Calculated properties

BaCa₂Br₆(112̄0) (space group P3̄1m), 14.7-Å-thick slab | HSE06 | ionization energy 7.78 eV
Ti₃Cr₅ (space group Im3̄m) | LDA (remark: doubtful: it includes the strain energy of another functional's geometry) | formation energy 0.08 eV per atom
ZrCu₃(101̄0) (space group P6₃/mmc), 9.7-Å-thick slab | optB88-vdW | calculated band gap 0.00 eV
Mg₃RhCu₂(110) (space group P4/mmm), 8.9-Å-thick slab | v2-sregTM | work function 4.10 eV
Co₂HfCSi (space group Cmcm) | HSE12s | density of states within about 0.4 eV of the Fermi level 0.520 states/eV per atom
Na₂ThAg₂Se₄(001) (space group C2/m), 13.9-Å-thick slab | PBEsol | electron affinity 2.57 eV
Sn₂PtS₅Se (space group Cm), isolated sheet, 1-layer slab | MS-B86bl (remark: doubtful: it includes the strain energy of another functional's geometry) | formation energy -0.37 eV per atom
NpH2 (space group Fm-3m), (111) surface, 14.8 Å film | PBEsol (remark: not the ground state) | work function 3.31 eV
SrZnBiSb (space group I4/mmm) | PET-OMat-S (machine-learned potential) | lowest optical phonon at the zone centre (negative if imaginary) -62.99 cm⁻¹
titanium trialuminide (space group Fmmm) | PBEsol | volume 15.6 Å³ per atom
β-trisilicon tetranitride | GFN1-xTB (tight binding) | calculated widest gap near the Fermi level 4.863 eV | calculated gap between filled and empty levels 4.863 eV; vs measured: Si3N4 (amorphous): band gap 5.0 eV (298 K)
GaAlInN₃ (space group Cc) | MACE-MPA-0+D3(BJ) (machine-learned potential) | longitudinal speed of sound in a polycrystal 7.079 km/s | transverse speed of sound in a polycrystal 3.902 km/s | elastic Debye temperature 561.5 K
Al₄Zr₂C₅ (space group R3̄m), substitutional Cl impurity at the C site (Cl(C)) (next to 3 Al and 3 Zr), substitution level 1/20 | r2SCAN+D3(BJ) | density of states within about 0.4 eV of the Fermi level 0.116 states/eV per atom
Be3CdZn3S7 (space group R3m), neutral Zn vacancy (site 2 of 3), 42-atom cell | r²SCAN (remark: doubtful: the moment doesn't fit the electron count, so bands are partly filled on this k-mesh) | net spin moment of the cell 0.852 μB | largest spin moment on one atom 0.314 μB
Hf₂S₂SeTe (space group Pm) | r2SCAN+D3(BJ) | calculated band gap 0.21 eV
InGa₃N₂As₂(112̄0) (space group P3m1), 9.1-Å-thick slab | HSE03 | calculated smallest direct gap 0.445 eV
MgBeSn2As4 (space group I-4), Ag substituting for Mg, 1 in 4 | r²SCAN | substitution energy 1.99 eV
Co₅GaAl₄ (space group P4/mmm) | r²SCAN | density of states within about 0.2 eV of the Fermi level 0.442 states/eV per atom | shear modulus (Hill average) 129.8 GPa | Young's modulus (Hill average) 320.0 GPa | elastic constant C11 331.5 GPa | elastic constant C12 133.7 GPa | elastic constant C13 133.6 GPa
MnTe2 (space group P-3m1), V substituting for Mn, 1 in 9 | HSE03 (remark: doubtful: the k-mesh, or the interpolation on it, may be too coarse) | net spin moment of the cell 27.31 μB
Ti4WRu3 (space group P4/mmm), Mn substituting for Ti (8-fold site), 1 in 16 | r2SCAN+rVV10 | density of states within about 0.4 eV of the Fermi level 0.596 states/eV per atom | spin polarisation near the Fermi level 11.82 % | net spin moment of the cell 3.993 μB | largest spin moment on one atom 3.842 μB
Be2Zn3SSe4 (space group I-4m2), neutral Zn-on-S antisite, 50-atom cell | DD-r2SCANH | calculated gap between filled and empty levels 1.696 eV | net spin moment of the cell 2 μB | largest spin moment on one atom 0.221 μB
MgSn₂Sb₂(010) (space group Cmc2₁), 8.6-Å-thick slab | HSE03 (remark: doubtful: this k-mesh is coarse for a metal) | electron affinity 4.26 eV
barium hexafluoronickelate(IV) (space group R3̄m), (112̄0) slab, 3.7-Å-thick slab | SG4 | calculated band gap 1.45 eV
BaRh₂F₁₂ (space group P1̄) | LDA | volume 12.2 Å³ per atom
Ba₂HgAsSb(010) (space group P2₁/m), 14.1-Å-thick slab | PET-OMat-S (machine-learned potential) | surface energy 0.47 J/m²
Li2InGaSe4 (space group I-4), Si substituting for Ga, 1 in 5 | PET-OMat-S (machine-learned potential) | substitution energy 0.93 eV
Ta₂NbC₃ (space group P3̄m1) | SG4 | density of states within about 0.4 eV of the Fermi level 0.313 states/eV per atom
SrCrF₄ (space group I4/mcm), neutral interstitial Sr (Srᵢ), supercell of 24 atoms | PBEsol (remark: doubtful) | calculated widest gap near the Fermi level 0.369 eV
Ba₂Zn₂SiSn(112̄0) (space group P6̄m2), 9.0-Å-thick slab | r2SCAN+SOC (remark: doubtful: it includes the strain energy of another functional's geometry) | surface energy 0.71 J/m²
V₃Ru(110) (space group Fm3̄m), 10.4-Å-thick slab | LDA | work function 4.86 eV
Fe₄PtNi, (110) thin film, film thickness ~8 Å, plane indexed on the ordered lattice, Co replacing the outermost Fe atoms | HSE06 | density of states within about 0.2 eV of the Fermi level 0.277 states/eV per atom | spin polarisation near the Fermi level -36.21 % | largest spin moment on one atom 3.303 μB
copper indium ditelluride (space group I4̄2d) | HSE06 | calculated widest gap near the Fermi level 1.049 eV | calculated gap between filled and empty levels 1.049 eV; vs measured: band gap 0.93 eV (polycrystal, 295 K, diffuse reflectance)